Computed values

| Compound | Symmetry | System | measured | Theory | Remark | Result |
|---|---|---|---|---|---|---|
| HfMoN₂ | P3̄m1, No. 164 | +2% equibiaxial strain in (0001) | - | r2SCAN | - | density of states within about 0.2 eV of the Fermi level 0.296 states/eV per atom; mean Fermi velocity 3.935 10⁵ m/s |
| beta-brass (CuZn) | Pm-3m | at 2.5 GPa | - | PBE | - | density of states within about 0.2 eV of the Fermi level 0.249 states/eV per atom; mean Fermi velocity 13.45 10⁵ m/s; Drude plasma energy (mean over directions) 9.641 eV; resistivity times mean free path, ρλ (mean over directions) 7.169 10⁻¹⁶ Ω m² |
| GaAl₂ | P3̄m1, No. 164 | [11̄00]–[0001] shear strain: +4.5% | - | PBEsol | - | density of states within about 0.2 eV of the Fermi level 0.384 states/eV per atom; energy relative to the unstrained cell 0.803 meV/atom; shear stress 0.200 GPa |
| Cd2SSe | P4/mmm | - | - | LDA | doubtful | density of states within about 0.2 eV of the Fermi level 0.156 states/eV per atom |
| VNbCO | R3m, No. 160 | - | - | PBE | - | density of states within about 0.2 eV of the Fermi level 0.455 states/eV per atom; mean Fermi velocity 4.314 10⁵ m/s |
| A15 Mo₃Si | Pm3̄n, No. 223 | - | - | PBE | - | density of states within about 0.2 eV of the Fermi level 0.506 states/eV per atom |
| hexagonal NbB₂ | - | uniaxial strain ε = +0.5% along [11̄00] | - | WC | - | density of states within about 0.2 eV of the Fermi level 0.341 states/eV per atom; mean Fermi velocity 8.133 10⁵ m/s |
| B2 AuMg | Pm-3m | - | - | r2SCAN | - | density of states within about 0.2 eV of the Fermi level 0.259 states/eV per atom; mean Fermi velocity 13.64 10⁵ m/s; shear modulus (Hill average) 33.12 GPa; Young's modulus (Hill average) 88.70 GPa; elastic constant C11 111.6 GPa; elastic constant C12 82.01 GPa |
| Hf₄C₃N | Pm3̄m, No. 221 | - | - | PW91 | - | density of states within about 0.2 eV of the Fermi level 0.172 states/eV per atom |
| beta-FeB | - | +2% equibiaxial strain in (001) | unstrained FeB (Pnma): ordered moment 1.1 μB (for Fe, 4 K, magnetisation) | PBE | - | density of states within about 0.2 eV of the Fermi level 0.798 states/eV per atom; spin polarisation near the Fermi level -69.42 %; largest spin moment on one atom 1.264 μB; mean in-plane stress, positive in tension 9.622 GPa |
| MoVS₄ | - | 2D slab, uniaxial strain εyy = -0.8%, y in-plane and ⊥ shortest lattice vector | - | PBEsol | - | density of states within about 0.2 eV of the Fermi level 0.532 states/eV per atom; energy relative to the unstrained cell 0.579 meV/atom; uniaxial stress, positive in tension -0.845 N/m |
| L12 Fe3Ga | Pm-3m | -0.8% uniaxial strain along [001] | unstrained Fe3Ga (Fm-3m): ordered moment 1.7 μB (for Fe) | LAK | - | density of states within about 0.2 eV of the Fermi level 0.463 states/eV per atom; mean Fermi velocity 4.217 10⁵ m/s; spin polarisation near the Fermi level -23.71 %; largest spin moment on one atom 2.697 μB |
| rock-salt LuS | - | - | - | PBEsol | - | density of states within about 0.2 eV of the Fermi level 0.407 states/eV per atom; mean Fermi velocity 9.478 10⁵ m/s |
| Sn₂SbAuTe₅ | P3m1, No. 156 | keeping the Ge₂SbAuTe₅ lattice | - | LDA | - | density of states within about 0.2 eV of the Fermi level 0.476 states/eV per atom |
| Cu4SbAs | P4mm | - | - | MS2 | - | density of states within about 0.2 eV of the Fermi level 0.308 states/eV per atom |
| SrCuSb | P63/mmc | +2% uniaxial strain along [0001] | - | r2SCAN | doubtful | density of states within about 0.2 eV of the Fermi level 0.061 states/eV per atom |
| NiCu | Pm3̄m, No. 221 | - | - | PBE | doubtful | density of states within about 0.2 eV of the Fermi level 1.198 states/eV per atom; spin polarisation near the Fermi level -50.59 % |
| NbW₂C₂N | P3m1, No. 156 | - | - | PBE | - | density of states within about 0.2 eV of the Fermi level 0.207 states/eV per atom |
| V₂Te₃ | R3̄, No. 148 | +2% equibiaxial strain in (0001) | - | LDA | - | density of states within about 0.2 eV of the Fermi level 1.149 states/eV per atom; spin polarisation near the Fermi level 77.84 %; largest spin moment on one atom 1.929 μB |
| CdSnS₃ | - | 2D slab | - | LDA | - | density of states within about 0.2 eV of the Fermi level 0.322 states/eV per atom |
| Al | Fm-3m | - | - | PBEsol | - | density of states within about 0.2 eV of the Fermi level 0.409 states/eV per atom; mean Fermi velocity 14.47 10⁵ m/s |
| Pb₂CaFeO₄ | Pmmm, No. 47 | - | - | PBE | - | density of states within about 0.2 eV of the Fermi level 0.258 states/eV per atom; spin polarisation near the Fermi level -52.79 %; largest spin moment on one atom 2.868 μB |
| MgZnGeSb2 | P-6m2 | at 1.5 GPa | - | PBEsol | - | density of states within about 0.2 eV of the Fermi level 0.371 states/eV per atom |
| ordered TiS₀.₅Se₁.₅ | - | 2D slab, uniaxial strain εyy = -1.5%, y in-plane and ⊥ shortest lattice vector | - | GFN1-xTB (tight binding) | - | density of states within about 0.2 eV of the Fermi level 0.420 states/eV per atom; energy relative to the unstrained cell 1.043 meV/atom; uniaxial stress, positive in tension -0.563 N/m |
| Y2MoN2O2 | P-6m2 | at 2.5 GPa | - | LAK | - | density of states within about 0.2 eV of the Fermi level 0.129 states/eV per atom; spin polarisation near the Fermi level -5.40 %; largest spin moment on one atom 1.256 μB |
| Ni3Fe | R-3m | +3% biaxial strain in the (0001) plane, other dimensions held | unstrained Ni3Fe (Cu3Au type (L1_2), Pm-3m): ordered moment 2.97 μB (for Fe, 298 K, neutron diffraction and magnetization) | PBE | - | density of states within about 0.2 eV of the Fermi level 1.249 states/eV per atom; mean Fermi velocity 2.617 10⁵ m/s; spin polarisation near the Fermi level -71.43 %; largest spin moment on one atom 2.606 μB |
| MnFeGaAs | P21 | +2.25% biaxial strain in the (010) plane, other dimensions held | - | r2SCAN | - | density of states within about 0.2 eV of the Fermi level 0.549 states/eV per atom; spin polarisation near the Fermi level -14.41 %; largest spin moment on one atom 2.731 μB |
| V₂HfCN₂ | I4/mmm, No. 139 | - | - | SCAN | - | density of states within about 0.2 eV of the Fermi level 0.693 states/eV per atom |
| NiFe | P4mm, No. 99 | - | NiFe (alloy, Fm-3m): ordered moment 2.6 μB (for Fe, neutron diffuse scattering) | r2SCAN | - | density of states within about 0.2 eV of the Fermi level 0.708 states/eV per atom; spin polarisation near the Fermi level -58.75 %; largest spin moment on one atom 2.921 μB |
| MnFePd3Ni3 | Amm2 | +1.5% biaxial strain in the (001) plane | - | PBEsol | - | density of states within about 0.2 eV of the Fermi level 0.687 states/eV per atom; spin polarisation near the Fermi level -46.31 %; largest spin moment on one atom 3.537 μB; energy relative to the unstrained cell 3.833 meV/atom; mean in-plane stress, positive in tension 3.450 GPa |
| MoReTe₄ | Cm, No. 8 | uniaxial strain ε = -1% along [010] | - | PBE+D3(BJ) | - | density of states within about 0.2 eV of the Fermi level 0.414 states/eV per atom; energy relative to the unstrained cell 0.734 meV/atom; uniaxial stress, positive in tension -1.085 GPa |
| SnSi2Ge3 | P3m1 | +1% biaxial strain in the (0001) plane, other dimensions held | - | optB88-vdW | - | density of states within about 0.2 eV of the Fermi level 0.037 states/eV per atom |